Simulation summary

argutite (GeO2) (-1.5% biaxial strain in the (001) plane) was studied in DFT (PBE), where its total (electronic + ionic) dielectric constant equals 14. In experiments on unstrained GeO2 (P42/mnm), the static permittivity is 14.5 (single crystal, in the basal plane, infrared reflectance). LiFeO2 (space group P63mc) (+0.75% biaxial strain in the (0001) plane) was studied in MACE-MPA-0 (machine-learned potential) (remark: not the ground state), where its energy relative to the unstrained structure equals 1.227 meV per atom and its average in-plane normal stress (+ tensile, − compressive) equals 2.646 GPa. KCrO2 (space group C2/m) was studied in DFT (r2SCAN), where its cell volume per atom equals 12 Å3/atom. In the lab, KCrO2 (R-3m) shows a volume of 11.97 Å³/atom (diffraction). InFeO3 (space group R-3c) (on the lattice of InAlO3) was studied in DFT (PBEsol), where its electronic density of states near the Fermi level (within about 0.2 eV) equals 0.612 states/eV per atom, its near-EF spin polarization equals -49.86 % and its largest on-site spin moment equals 1.980 μ_B. o-HfO2 (space group Pca21) was studied in PET-OMat-S+D3(BJ) (machine-learned potential), where its cell volume per atom equals 11 Å3/atom. As measured, HfO2 (P21/c) has a volume of 11.53 Å³/atom (diffraction). Within PET-OMAD-S (machine-learned potential), TiTa4NbC6 (space group Cm) is found to have a compression modulus of 289 GPa. KNaTa2O6 (space group P4/mmm) was studied in SevenNet-0 (machine-learned potential), where its ΔHf equals -2.7 eV per atom. La4P2O3 (space group P-6m2) was studied in DFT (PBE), where its ΔHf equals -2.3 eV per atom. 1T-WTe2 (space group P-3m1) was studied in HSEsol, where its theoretical band gap Eg equals 0.0 eV. Measurements on WTe2 (1T', 6-layer polytype) find a band gap of 0.06 eV (quantum spin Hall monolayer on bilayer graphene/6H-SiC, ARPES). Within Stillinger-Weber (force field), Cd4S2SeTe (space group Cm) (-3% biaxial strain in the (001) plane) is found to have a cell volume per atom of 27 Å3/atom. Within SevenNet-l3i5+D3(BJ) (machine-learned potential), Sn3GeSi2N8 (space group Pm) (+1.5% biaxial strain in the (100) plane, other dimensions held) is found to have an energy relative to the unstrained structure of 4.950 meV per atom and an average in-plane normal stress (+ tensile, − compressive) of 3.798 GPa. Within DFT (PBE), SrCaSi (space group Pnma) is found to have an electron effective mass m* of 0.21 m₀. MoTe2 (space group Pa-3) (at 1.5 GPa) was studied in rev-vdW-DF2, where its cell volume per atom equals 25 Å3/atom. Experiment gives MoTe2 (P63/mmc) at ambient pressure a volume of 24.96 Å³/atom (diffraction). Cu2NiAg (space group R3m) was studied in EAM (force field), where its lowest optical phonon frequency at Γ (imaginary shown as negative) equals 53.59 cm-1. Hf3Ni4 (space group R-3) (on the lattice of Ti3Ni4) was studied in DFT (LDA), where its electronic density of states near the Fermi level (within about 0.4 eV) equals 0.606 states/eV per atom. Be2YN2Cl (space group P-6m2) (-0.8% biaxial strain in the (0001) plane) was studied in PET-OMat-S (machine-learned potential), where its cell volume per atom equals 12 Å3/atom. Mo3Si (space group Fm-3m) (on the lattice of Fe3Si) was studied in DFT (PBE), where its electronic density of states near the Fermi level (within about 0.2 eV) equals 0.481 states/eV per atom and its Fermi-surface average of vF equals 6.211 10⁵ m/s. Within DFT (PBE), RbCa4AsO3 (space group P-6m2) (+1.6% uniaxial strain along [0001]) (remark: without LO-TO splitting) is found to have a highest optical phonon frequency at Γ of 484 cm-1. In6P5As (space group R3) was studied in DFT (PBE), where its cell volume per atom equals 27 Å3/atom. Within DFT (PBE), CaTaO3 (space group I4/mcm) is found to have a ΔHf of -2.8 eV per atom. Within PET-OMAD-S (machine-learned potential), HfTa2Nb2C5 (space group P-1) (P-1 order) is found to have a G_Hill of 154.4 GPa, an E_VRH of 390.8 GPa, a highest phonon frequency at q = 0 for the cell used in the calculation of 693.3 cm-1 and a relative energy vs. Cm ordering of -1.212 meV per atom. Al4As3Sb (space group Pmm2) (-0.8% biaxial strain in the (100) plane) was studied in DFT (PBE), where its maximum first-shell bond length around antimony equals 2.648 Å and its strain along the (100) plane normal equals 0.482 %. Hg2GeSe4 (space group I-4) (+1.5% biaxial strain in the (100) plane, other dimensions held) was studied in DFT (LDA), where its energy relative to the unstrained structure equals 2.899 meV per atom and its average in-plane normal stress (+ tensile, − compressive) equals 1.177 GPa. Within DFT (PBE), Fe3Ni2 (space group C2/m) is found to have a net magnetic moment μ of 1.8 μB/atom. Experimentally, Fe0.6Ni0.4 (alloy, Fm-3m) has a saturation moment per atom of 1.8 μB (experimental value quoted from Swartzendruber et al.).